First-principles data

When InGaN2 in No. 8 is calculated with GGA-PBE, the density is 6.380 g/cm3, the mean distance to the closest neighbouring atom is 2.024 Å, the unit cell dimension a is 12.49 Å, the lattice parameter b is 3.390 Å, the c-axis lattice parameter is 5.911 Å and the lattice parameter β (conventional cell) is 117.8 °.
We ran r2SCAN+D3(BJ) on HfCl4 in P2/c and found that its density is 3.964 g/cm3, its unit cell dimension a is 6.287 Å, its lattice parameter b is 7.317 Å, its c-axis lattice parameter is 6.169 Å, its lattice parameter β (conventional cell) is 109.0 ° and its average distance from Hf to its 6 nearest neighbors is 2.468 Å. In the lab, HfCl4 (P2/c) shows a density of 3.9 g/cm³ and a = 6.327, b = 7.377, c = 6.2 Å (diffraction, on the paper's own axes).
We ran GGA-PBEsol on In3GaAs4 in No. 160 and found that its density is 5.519 g/cm3, its mean distance to the closest neighbouring atom is 2.565 Å, its unit cell dimension a is 4.232 Å, its c-axis lattice parameter is 41.55 Å and its average distance from As to its 4 nearest neighbors is 2.594 Å.
When AlCdC2Ni6 in No. 123 (2 + 2 superlattice) is calculated with GGA-PBEsol, the density is 8.003 g/cm3, the mean distance to the closest neighbouring atom is 2.022 Å, the unit cell dimension a is 3.763 Å, the c-axis lattice parameter is 15.11 Å, the average distance from Al to its 12 nearest neighbors is 2.613 Å and the average distance from Cd to its 12 nearest neighbors is 2.717 Å.
When Ta2NbC3 in No. 189 is calculated with GGA-PBEsol, the density is 12.00 g/cm3, the mean distance to the closest neighbouring atom is 2.254 Å, the unit cell dimension a is 5.237 Å, the c-axis lattice parameter is 2.859 Å and the average distance from C to its 6 nearest neighbors is 2.256 Å.
We ran DFT-LDA on double perovskite Ba2ZnMoO6 and found that its density is 6.912 g/cm3, its mean distance to the closest neighbouring atom is 2.112 Å, its unit cell dimension a is 7.996 Å and its average distance from Ba to its 12 nearest neighbors is 2.828 Å. Experimentally, it has a = 8.103 Å.
When In2IBr in Amm2 (3 + 3 superlattice) is calculated with GGA-PBEsol, the density is 5.569 g/cm3, the mean distance to the closest neighbouring atom is 3.101 Å, the unit cell dimension a is 13.76 Å, the lattice parameter b is 4.614 Å, the c-axis lattice parameter is 12.30 Å and the average distance from I to its 5 nearest neighbors is 3.344 Å.
When HfMoCN in No. 164 (2 + 2 superlattice) is calculated with GGA-PBE, the density is 10.84 g/cm3, the mean distance to the closest neighbouring atom is 2.241 Å, the unit cell dimension a is 3.058 Å, the c-axis lattice parameter is 11.37 Å, the average distance from N to its 6 nearest neighbors is 2.265 Å and the average distance from C to its 6 nearest neighbors is 2.268 Å.
We ran GGA-PBEsol on Cd4TeSSe2 in No. 156 (2 + 2 superlattice) and found that its density is 5.535 g/cm3, its mean distance to the closest neighbouring atom is 2.618 Å, its unit cell dimension a is 4.331 Å, its c-axis lattice parameter is 28.34 Å, its average distance from S to its 4 nearest neighbors is 2.576 Å and its average distance from Te to its 4 nearest neighbors is 2.768 Å.
We ran GGA-PBEsol on Ni2Pt2GeSi3 in Pm (2 + 2 superlattice) and found that its density is 10.06 g/cm3, its mean distance to the closest neighbouring atom is 2.350 Å, its unit cell dimension a is 5.865 Å, its lattice parameter b is 3.495 Å, its c-axis lattice parameter is 10.70 Å and its lattice parameter β (conventional cell) is 90.06 °.
We ran GGA-PBEsol on Fe2SbSe in No. 187 and found that its density is 8.316 g/cm3, its mean distance to the closest neighbouring atom is 2.435 Å, its unit cell dimension a is 3.826 Å, its c-axis lattice parameter is 4.920 Å and its average distance from Se to its 6 nearest neighbors is 2.500 Å.
We ran r2SCAN meta-GGA on Li4Ag2BiSb in P-4m2 (2 + 2 superlattice) and found that its density is 6.328 g/cm3, its mean distance to the closest neighbouring atom is 2.886 Å, its unit cell dimension a is 4.740 Å, its c-axis lattice parameter is 13.41 Å, its average distance from Bi to its 8 nearest neighbors is 2.937 Å and its average distance from Sb to its 8 nearest neighbors is 2.870 Å.
We ran GGA-PBE on HfTiN in No. 113 (2 + 2 superlattice) and found that its density is 9.453 g/cm3, its mean distance to the closest neighbouring atom is 2.121 Å, its unit cell dimension a is 5.175 Å, its c-axis lattice parameter is 6.306 Å, its average distance from Ti to its 3 nearest neighbors is 2.137 Å and its average distance from Hf to its 3 nearest neighbors is 2.202 Å.
When Sn2Ge2SeSTe2 in Pm (2 + 2 superlattice) is calculated with rev-vdW-DF2, the density is 5.628 g/cm3, the mean distance to the closest neighbouring atom is 2.682 Å, the unit cell dimension a is 4.776 Å, the lattice parameter b is 4.092 Å, the c-axis lattice parameter is 22.61 Å and the lattice parameter β (conventional cell) is 90.03 °.
When MnCo2Ni in No. 156 is calculated with GGA-PBEsol, the density is 9.381 g/cm3, the mean distance to the closest neighbouring atom is 2.405 Å, the unit cell dimension a is 2.448 Å, the c-axis lattice parameter is 7.894 Å and the average distance from Mn to its 12 nearest neighbors is 2.429 Å.
When ScAlB2N4 in No. 156 (1 + 1 superlattice) is calculated with GGA-PBEsol, the density is 3.452 g/cm3, the mean distance to the closest neighbouring atom is 1.668 Å, the unit cell dimension a is 2.922 Å, the c-axis lattice parameter is 9.730 Å, the average distance from Al to its 4 nearest neighbors is 1.838 Å and the average distance from Sc to its 4 nearest neighbors is 1.998 Å.
When TiCrN2 in P4/mmm (3 + 3 superlattice) is calculated with GGA-PBEsol (remark: not the ground state), the density is 5.968 g/cm3, the mean distance to the closest neighbouring atom is 2.029 Å, the unit cell dimension a is 2.936 Å, the c-axis lattice parameter is 12.38 Å, the average distance from Ti to its 6 nearest neighbors is 2.085 Å and the average distance from Cr to its 6 nearest neighbors is 2.061 Å.
When Mn3Cu3Sn2 in P-3m1 (2 + 2 superlattice) is calculated with GGA-PBE, the density is 8.332 g/cm3, the mean distance to the closest neighbouring atom is 2.652 Å, the unit cell dimension a is 5.569 Å, the c-axis lattice parameter is 8.798 Å, the average distance from Mn to its 12 nearest neighbors is 2.749 Å and the average distance from Cu to its 12 nearest neighbors is 2.743 Å.
We ran GGA-PBEsol on CaZrIr4 in F-43m (1 + 1 superlattice) and found that its density is 14.71 g/cm3, its mean distance to the closest neighbouring atom is 2.768 Å, its unit cell dimension a is 7.407 Å, its average distance from Ca to its 16 nearest neighbors is 3.105 Å and its average distance from Zr to its 16 nearest neighbors is 3.105 Å.
We ran GGA-PBEsol on CsLuScCAs in No. 99 (2 + 2 superlattice) and found that its density is 4.834 g/cm3, its mean distance to the closest neighbouring atom is 2.608 Å, its unit cell dimension a is 4.505 Å, its c-axis lattice parameter is 29.78 Å, its average distance from Lu to its 2 nearest neighbors is 2.337 Å and its average distance from Sc to its 2 nearest neighbors is 2.302 Å.
When WSeS in No. 164 (2 + 2 superlattice) is calculated with PBE+D3(BJ), the density is 8.769 g/cm3, the mean distance to the closest neighbouring atom is 2.452 Å, the unit cell dimension a is 3.215 Å, the c-axis lattice parameter is 12.47 Å, the average distance from Se to its 3 nearest neighbors is 2.529 Å and the average distance from S to its 3 nearest neighbors is 2.413 Å.
We ran GGA-PBEsol on Zr2CN in No. 187 (2 + 2 superlattice) and found that its density is 7.036 g/cm3, its mean distance to the closest neighbouring atom is 2.284 Å, its unit cell dimension a is 3.216 Å, its c-axis lattice parameter is 10.99 Å, its average distance from N to its 6 nearest neighbors is 2.320 Å and its average distance from C to its 6 nearest neighbors is 2.300 Å.
When Hf2CN in P4/nmm (4 + 4 superlattice) is calculated with GGA-PBE, the density is 13.12 g/cm3, the mean distance to the closest neighbouring atom is 2.266 Å, the unit cell dimension a is 3.245 Å, the c-axis lattice parameter is 18.42 Å, the average distance from N to its 6 nearest neighbors is 2.297 Å and the average distance from C to its 6 nearest neighbors is 2.298 Å.
When Co2Ni2CuPd in No. 156 (1 + 1 superlattice) is calculated with GGA-PBE, the density is 9.367 g/cm3, the mean distance to the closest neighbouring atom is 2.487 Å, the unit cell dimension a is 2.578 Å, the c-axis lattice parameter is 12.48 Å, the average distance from Cu to its 12 nearest neighbors is 2.567 Å and the average distance from Pd to its 12 nearest neighbors is 2.624 Å.